monoclinic TiSnSe$_{4}$ (C2/m) by rVV10 => ΔE$_{f}$ -0.64 eV/atom
monoclinic MgGeO$_{3}$ (magnesium metagermanate) (Cm) by r²SCAN => ΔE$_{f}$ -2.16 eV/atom; vs observed: MgGeO3 (phase not stated): formation enthalpy -1208.3 kJ/mol (298 K)
zinc silicate-V by LDA (remark: doubtful: it includes the strain energy of another functional's geometry) => ΔE$_{f}$ -2.29 eV/atom; vs observed: Zn2SiO4 (R-3): formation enthalpy -1643.1 kJ/mol, or -2.4328 eV/atom (298 K)
orthorhombic Cd$_{5}$Pb$_{3}$S$_{2}$Se$_{2}$Te$_{4}$ (Fmmm) by LDA (remark: doubtful: it includes the strain energy of another functional's geometry) => ΔE$_{f}$ -0.29 eV/atom
tetragonal LaNb$_{2}$Al$_{4}$ (I4/mmm) by r²SCAN => ΔE$_{f}$ -0.40 eV/atom
tetragonal HfTe$_{4}$ (P4/mcc) by PBEsol => ΔE$_{f}$ -0.52 eV/atom
orthorhombic MgCu$_{2}$SiS$_{2}$Te$_{2}$ (Fmm2) by HSE06 => ΔE$_{f}$ -0.57 eV/atom
CdSn2I6 (C2/m) by r2SCAN+D3(BJ)-ATM => ΔE$_{f}$ -0.82 eV/atom
HfZr3VN5 (I4mm) by r²SCAN (remark: not the ground state) => ΔE$_{f}$ -1.78 eV/atom
tetragonal Sc$_{2}$SbTe (P4/mmm) by BEEF-vdW (remark: doubtful: it includes the strain energy of another functional's geometry) => ΔE$_{f}$ -1.00 eV/atom
trigonal Pt$_{2}$Al$_{3}$ (P-3m1) by r²SCAN => ΔE$_{f}$ -1.10 eV/atom; vs observed: formation enthalpy -475 kJ/mol (quoted from the de Boer and Pretorius compilations)
monoclinic W$_{4}$Te$_{3}$S$_{5}$ (Pm) by MS-PBEl (remark: doubtful: it includes the strain energy of another functional's geometry) => ΔE$_{f}$ -0.38 eV/atom
orthorhombic BaSbO$_{2}$Cl (Cmcm) by MACE-MPA-0+D3(BJ) (machine-learned potential) => ΔE$_{f}$ -2.34 eV/atom
trigonal CaIr$_{2}$O$_{6}$ (P-31m) by HSE06 (remark: doubtful: it includes the strain energy of another functional's geometry) => ΔE$_{f}$ -1.19 eV/atom
MnGa2O4 (C2/m) by r2SCAN+rVV10 (remark: not the ground state; doubtful: it includes the strain energy of another functional's geometry) => ΔE$_{f}$ -2.03 eV/atom
trigonal Pt$_{2}$PdTe$_{6}$ (P-31m) by LDA (remark: doubtful: it includes the strain energy of another functional's geometry) => ΔE$_{f}$ -0.41 eV/atom